We ran SevenNet-l3i5 (machine-learned potential) on LaNiAl3 (I-4m2) (on the lattice of LaNiGa3) (remark: without LO-TO splitting) and found that its top optical phonon is 397 cm-1.

When NiPd5 (P4/mmm, no. 123) is calculated with DFT (PBEsol), the bulk modulus is 204 GPa.

When AlB2-type manganese diboride (+3.38% shear strain between [0001] and [11-20]) is calculated with hybrid DFT (HSE06), the net moment is 0.00 μB/atom. When unstrained MnB2 (P6/mmm) is measured, the saturation moment per atom is 0.19 μB (per Mn atom, corrected for Mn3B4 impurity).

We ran rigid-ion Morse (force field) on rutile GeO2 (P42/mnm) (+1.5% shear strain between [001] and [110]) and found that its energy relative to the unstrained cell is 1.116 meV/atom and its shear stress is 2.536 GPa.

We ran r2SCAN-L on Ge3Si7 (R3m) and found that its volume is 20.8 Å³/atom.

When AlGa4As5 (I-4m2, no. 119) is calculated with DFT (PBEsol) (remark: doubtful), the static permittivity is 14.9.

We ran PET-MAD-S 1.6 (machine-learned potential) on ZnPdLaGe2 (I-4m2, no. 119) (+1% biaxial strain in the (110) plane) (remark: without LO-TO splitting) and found that its top optical phonon is 208 cm-1.

We ran rMS-RPBEl on In4CuNi (P4/mmm, no. 123) and found that its calculated band gap is 0.00 eV.

We ran DFT (r2SCAN) on InFeMn2 (F-43m, no. 216) (remark: not the ground state) and found that its net moment is 2.55 μB/atom.

When CaBa4S5 (I4/mmm, no. 139) is calculated with DFT (PBEsol), the mean electron mass is 0.44 m_e.

When W3NbS8 (R-3m, no. 166) is calculated with r2SCAN+D3(BJ), the volume is 18.4 Å³/atom.

When W4Ta (R-3m, no. 166) is calculated with r2SCAN+rVV10 (remark: doubtful: it includes the strain energy of another functional's geometry), the energy of formation is -0.07 eV/atom.

When Zn7CdSe2Te6 (Pmm2, no. 25) (-0.8% biaxial strain in the (010) plane) is calculated with hybrid DFT (HSE06), the calculated smallest direct gap is 1.910 eV.

We ran DFT (PBEsol) on Mg2Si2P3Bi (C2, no. 5) and found that its energy of formation is -0.24 eV/atom.

We ran DFT (PBEsol) on HZO (HfZrO4) (Pc, no. 7) (-1% biaxial strain in the (001) plane) and found that its energy relative to the unstrained cell is 2.856 meV/atom and its mean in-plane stress, positive in tension is -4.107 GPa.

When AlGaInN3 (P3m1, no. 156) is calculated with PET-MAD-S 1.6+D3(BJ) (machine-learned potential), the shear modulus (Hill average) is 87.73 GPa, the Young's modulus (Hill average) is 226.3 GPa, the elastic constant C11 is 319.7 GPa, the elastic constant C12 is 111.9 GPa, the elastic constant C13 is 91.61 GPa and the elastic constant C33 is 390.0 GPa.

When VNbC2 (R-3m) is calculated with MS2 (remark: doubtful: it includes the strain energy of another functional's geometry), the energy of formation is -0.47 eV/atom.

When Ca3BrCl5 (Amm2, no. 38) is calculated with hybrid DFT (HSE06) (remark: doubtful: it includes the strain energy of another functional's geometry), the energy of formation is -2.42 eV/atom.

We ran hybrid DFT (HSE06) on SnPd2Ba (R-3m, no. 166) and found that its volume is 26.1 Å³/atom.

We ran vdW-DF2 on TaLaBa2O6 (C2/m, no. 12) (-1% biaxial strain in the (001) plane) and found that its calculated smallest direct gap is 3.546 eV.

When tetragonal rutile tin dioxide (+1.2% shear strain between [001] and [110]) is calculated with HISS, the lowest optical phonon at the zone centre (negative if imaginary) is 139.8 cm⁻¹.

When Hf2NSe (R3m) is calculated with DFT (PBEsol) (remark: without LO-TO splitting), the top optical phonon is 495 cm-1.

We ran HISS on CoZn3Te4 (P-42m) and found that its net moment is 0.00 μB/atom.

We ran r2SCAN+D3(BJ)-ATM on Sb4Se4Br3Cl (Cm) and found that its volume is 29.8 Å³/atom.

When H5NBr2 (Imm2, no. 44) (on the lattice of H5NCl2) is calculated with HSE06+D3, the calculated smallest direct gap is 6.002 eV.

We ran SCAN on NaMoCl6 (R-3) (+2% uniaxial strain along [0001]) and found that its density of states within about 0.2 eV of the Fermi level is 0.589 states/eV per atom, its spin polarisation near the Fermi level is 100 % and its largest spin moment on one atom is 0.955 μB.

We ran HSE06+BSE on MgZnO2 (P-3m1) (at 10 GPa) and found that its refractive index at 589 nm with excitons is 1.920.

When beta-cristobalite silica (I-42d, no. 122) (+1.5% shear strain between [110] and [001]) is calculated with Tersoff (force field), the energy relative to the unstrained cell is 0.413 meV/atom and the shear stress is 0.559 GPa.

We ran optPBE-vdW on KLiSe (P-6m2) and found that its bulk modulus is 24 GPa.

We ran DFT (r2SCAN) on wurtzite-derived Mg2PN3 (+1% uniaxial strain along [001], other dimensions held) and found that its mean distance to the nearest neighbour is 1.783 Å, its shortest distance from P to its first shell of neighbours is 1.619 Å and its longest distance from P to its first shell of neighbours is 1.702 Å.

When carbon dioxide (CO2) (C2, no. 5) (-1% biaxial strain in the (001) plane) is calculated with DFT (r2SCAN), the static permittivity is 5.3. When unstrained CO2 (Pa-3) is measured, the static permittivity is 2.12 (polycrystal, 96% dense, time-domain reflectometry).

We ran HSE12s on Sc3SbSe2 (Immm, no. 71) (at 0.5 GPa) and found that its volume is 21.7 Å³/atom.